Computed values

Task: estimate the SevenNet-0 (machine-learned potential) result for ZrHfMn (space group Imma).
Answer: lowest q = 0 optical phonon frequency ν_opt (minus sign if imaginary) -40.72 cm^-1

Task: estimate the PBE0@PBE result for KBiS2 (space group R-3m).
Answer: calculated Eg^dir 3.081 eV
Measurements on KBiS2 (alloy, Fm-3m) find a band gap of 1.23 eV (diffuse reflectance).

Task: estimate the DFT-PBE result for TaWCo₆ (space group P4/mmm, no. 123) (under uniaxial strain of -1.2% in the [110] direction).
Answer: mean transverse normal strain 0.297 %

Task: estimate the optB88-vdW result for CdMn₂SiO₆ (space group P3̄m1, no. 164) (remark: not the ground state).
Answer: maximum local spin moment 3.514 μB

Q: What does rVV10 give for CoCl₂ (space group C2/m, no. 12)?
A: The ρ_calc is 3.449 g/cm3, the mean nearest-neighbour (NN) spacing is 2.450 Å, the a-axis lattice constant is 6.217 Å, the b-axis lattice constant is 3.560 Å, the unit cell dimension c is 6.022 Å and the ∠(a, c) of the conventional cell is 110.3 °.
In the lab, CoCl2 (hexagonal, R-3m) shows a density of 3.36 g/cm³ (298 K).

Q: What does PET-OMAD-S+D3(BJ) (machine-learned potential) give for InGaS2 (space group P-6m2) (on the lattice of InGaSe2)?
A: The lowest q = 0 optical phonon frequency ν_opt (minus sign if imaginary) is 16.33 cm^-1.

Q: What does DFT-PBEsol give for α-AlAsO₄ (biaxially strained by +4.5% in the (0001) plane, cell otherwise fixed)?
A: The mean nearest-neighbour (NN) spacing is 1.707 Å, the minimum first-shell distance around Al is 1.762 Å and the longest Al–neighbour distance in the first coordination sphere is 1.762 Å.

Task: estimate the mBJ result for Ag₄TeO₅ (space group P1̄, no. 2) (biaxially strained by +2% in the (010) plane, cell otherwise fixed).
Answer: calculated Eg^dir 0.839 eV